## TbThC in R3m
optB86b-vdW results
V/N: 23 A^3/atom

## orthorhombic perovskite strontium hafnate in Pnma
G0W0 with the Bethe-Salpeter equation (from r2SCAN) results
computed Eg^opt (G0W0+BSE): 6.00 eV
lowest direct exciton energy (G0W0+BSE): 6.04 eV
computed excitonic binding energy entering the optical bandgap: 0.54 eV
observed: SrHfO3 (Pnma): band gap = 6.1 eV (film, spectroscopic ellipsometry)